{"compound": "MnPd3", "space_group": "Pm-3m, No. 221", "method": "LDA", "average volume per atom [Å3/atom]": 13.8, "observed": "MnPd3 (I4/mmm): volume 14.83 Å³/atom (diffraction)"}
{"compound": "GaB3P4", "space_group": "P-43m", "method": "PET-MAD-S 1.6 (machine-learned potential)", "remark": "without LO-TO splitting", "maximum zone-center phonon frequency (no LO-TO splitting) [cm-1]": 721}
{"compound": "sphalerite-type CdSe", "method": "LDA", "modulus of rigidity (Hill average) [GPa]": 16.27, "Young's modulus (Voigt–Reuss–Hill average) [GPa]": 44.66, "elastic modulus C11 [GPa]": 70.51, "elastic modulus C12 [GPa]": 51.94, "elastic modulus C44 [GPa]": 23.69, "observed": "CdSe (F-43m): Young's modulus 53 GPa (film, on GaSb (211)B substrate, nanoindentation); CdSe (P63mc): shear modulus 15.3 GPa"}
{"compound": "antifluorite Mg2Ge", "space_group": "Fm-3m, No. 225", "method": "r2SCAN+D3(BJ)", "calculated energy band gap [eV]": 0.42, "observed": "band gap 0.54 eV (antifluorite, 298 K, indirect)"}
{"compound": "Hf3TiN4", "space_group": "Cmmm, No. 65", "system": "-2% biaxial strain in the (100) plane", "method": "MACE-MPA-0 (machine-learned potential)", "average volume per atom [Å3/atom]": 11.0}
{"compound": "AgCuSn2", "space_group": "P-3m1, No. 164", "method": "PBEsol", "remark": "doubtful", "cell parameter along the c axis [Å]": 15.85}
{"compound": "Sn4S3Se2Te3", "space_group": "Pm, No. 6", "system": "-3.6% uniaxial strain along [010], other dimensions held", "method": "vdW-DF2", "DOS near EF (about ±0.4 eV) [states/eV per atom]": 0.337}
{"compound": "Ga3Al2N4As", "space_group": "R3m, No. 160", "method": "LDA", "average volume per atom [Å3/atom]": 12.8}
{"compound": "In2GaTlTe6", "space_group": "P-6m2, No. 187", "method": "MACE-MPA-0 (machine-learned potential)", "minimum optical phonon frequency ω_min at the Γ point (imaginary modes negative) [cm-1]": -85.52}
{"compound": "AuMn", "space_group": "Pm-3m", "system": "on the lattice of NiMn", "method": "r2SCAN", "bulk elastic modulus [GPa]": 412}
{"compound": "W4SeTe7", "space_group": "Pm, No. 6", "system": "+3.38% shear strain between [001] and [010]", "method": "PBE+D3(BJ)", "calculated energy band gap [eV]": 0.00}
{"compound": "C", "system": "2D sheet, +1.6% biaxial strain in its plane", "method": "LCBOP (force field)", "total energy per atom referenced to zero strain [meV/atom]": 15.88, "mean in-plane 2D stress (positive = tensile) [N/m]": 5.788}
{"compound": "CsKPtCl3Br3", "space_group": "R3m, No. 160", "method": "PBE", "calculated energy band gap [eV]": 1.63}
{"compound": "ScYO3", "space_group": "Cm, No. 8", "method": "r2SCAN", "formation energy from the elements [eV/atom]": -3.73}
{"compound": "GeSi7", "space_group": "P-43m, No. 215", "system": "-1.5% biaxial strain in the (001) plane", "method": "GFN1-xTB (tight binding)", "remark": "without LO-TO splitting", "maximum zone-center phonon frequency (no LO-TO splitting) [cm-1]": 453}
{"compound": "HfGe3O8", "space_group": "P-42m, No. 111", "method": "PBEsol", "remark": "without LO-TO splitting", "maximum zone-center phonon frequency (no LO-TO splitting) [cm-1]": 818}
{"compound": "MoIn4", "space_group": "Immm, No. 71", "system": "at 2 GPa", "method": "LDA", "calculated energy band gap [eV]": 0.00}
{"compound": "ZnGaPS", "space_group": "R3m, No. 160", "system": "-0.5% biaxial strain in the (0001) plane", "method": "SevenNet-l3i5 (machine-learned potential)", "total energy per atom referenced to zero strain [meV/atom]": 0.443, "average in-plane normal stress (+ tensile, − compressive) [GPa]": -0.696}
{"compound": "GaAlN2", "space_group": "P3m1, No. 156", "method": "PET-OMat-S (machine-learned potential)", "average volume per atom [Å3/atom]": 11.2}
{"compound": "Hf3Pt", "space_group": "P63/mmc, No. 194", "system": "at 2.5 GPa", "method": "SevenNet-0 (machine-learned potential)", "average volume per atom [Å3/atom]": 19.7}
{"compound": "InScN2", "space_group": "Cm, No. 8", "method": "PBEsol", "conduction-band effective mass [m0]": 0.26}
{"compound": "ZrNbN2", "space_group": "P4/mmm, No. 123", "method": "PBEsol", "density of states at the Fermi level [states/eV per atom]": 0.411, "average vF [10⁵ m/s]": 9.088}
{"compound": "B3PAs2", "space_group": "Imm2, No. 44", "system": "+2.4% biaxial strain in the (100) plane", "method": "r2SCAN", "distance from As to its farthest first-shell neighbor [Å]": 2.123, "strain perpendicular to the (100) plane [%]": -0.520}
{"compound": "BeSnO2", "space_group": "I-42d, No. 122", "method": "PBEsol", "density ρ [g cm⁻³]": 5.861, "mean nearest-neighbour (NN) spacing [Å]": 1.861, "length of lattice vector a [Å]": 5.058, "cell parameter along the c axis [Å]": 7.076, "average Sn-site bond length (4 nearest neighbors) [Å]": 2.457}
{"compound": "TiPtSi", "space_group": "Pnma, No. 62", "system": "+1.6% biaxial strain in the (001) plane, other dimensions held", "method": "PBE", "minimum optical phonon frequency ω_min at the Γ point (imaginary modes negative) [cm-1]": 67.49}
{"compound": "SnMgO2", "space_group": "P4mm, No. 99", "system": "at 3 GPa", "method": "LDA", "average volume per atom [Å3/atom]": 15.2}
{"compound": "BaFe2HfO6", "space_group": "R3, No. 146", "method": "PBE", "highest spin magnetic moment among all atomic sites [μB]": 3.725}
{"compound": "TlRbAu2O4", "space_group": "Amm2", "method": "HSE06@PBE", "calculated lowest direct bandgap [eV]": 3.079}
{"compound": "Sb2Te3", "system": "2D sheet, +0.8% uniaxial strain along a shortest lattice vector", "method": "PBE", "minimum optical phonon frequency ω_min at the Γ point (imaginary modes negative) [cm-1]": 44.38}
{"compound": "CuCrTiTe4", "space_group": "Ima2, No. 46", "method": "BLYP", "remark": "doubtful: it includes the strain energy of another functional's geometry", "formation energy from the elements [eV/atom]": -0.31}
{"compound": "GaB2PAs2", "space_group": "P3m1, No. 156", "method": "MACE-MPA-0 (machine-learned potential)", "bulk elastic modulus [GPa]": 99}
{"compound": "Ni3Ag3Sn2", "space_group": "Pmm2, No. 25", "method": "LDA", "DOS near EF (about ±0.2 eV) [states/eV per atom]": 0.614}